We ran HSE06 on Cu3CdTi4O12 (Im-3, #204) (structure from r2SCAN relaxation) (remark: on the structure from r²SCAN) and found that its electronic part of the relative permittivity (ε_el) is 6.01.
We ran LDA on Yb-211 (BaYb2CuO5) and found that its net magnetic moment μ is 0.1 μB per atom.
When KSb5S8 (Pc, #7) is calculated with vdW-DF-cx, the volume is 25 Å3/atom.
When Rb2AgVS4 (Fddd, #70) (using the r2SCAN-rVV10 relaxed structure) is calculated with TASK, the calculated electronic band gap is 1.8 eV.
When smithsonite (zinc(II) carbonate) is calculated with r2SCAN0, the calculated electronic band gap is 7.1 eV.
Experiment gives YbP (Fm-3m) a volume of 21.39 Å³/atom (diffraction). We ran revTPSS on YbP (ytterbium monophosphide) (Fm-3m, #225) and found that its volume is 21 Å3/atom.
In the lab, Sc2Co (I4/mcm) shows a volume of 19.04 Å³/atom (diffraction). We ran rVV10 on Sc2Co (I4/mcm) and found that its volume is 19 Å3/atom.
When YAB (yttrium aluminum borate) is calculated with revTPSS, Reuss's bound, as under hydrostatic pressure, the bulk modulus is 185 GPa.
When BaNiF4 (Cmc21) is measured, the volume is 14.59 Å³/atom (296 K, diffraction). When BaNiF4 (barium nickel tetrafluoride) (Cmc21, #36) is calculated with LDA, the volume is 13 Å3/atom.
When hambergite (Be2(BO3)(OH)) is calculated with r2SCAN+D3, the electronic part of the relative permittivity (ε_el) is 2.56.
In the lab, LaP (Fm-3m) shows a formation enthalpy of -72.2 kcal/mol (NaCl type). When rock-salt LaP (Fm-3m) is calculated with optB86b-vdW, the formation energy from the elements is -1.6 eV atom⁻¹.
Experimentally, Ba3Gd2P4S16 (Pbcn) has a volume of 24.87 Å³/atom (293 K, diffraction). When Ba3Gd2P4S16 (Pbcn, #60) is calculated with PBEsol, the volume is 24 Å3/atom.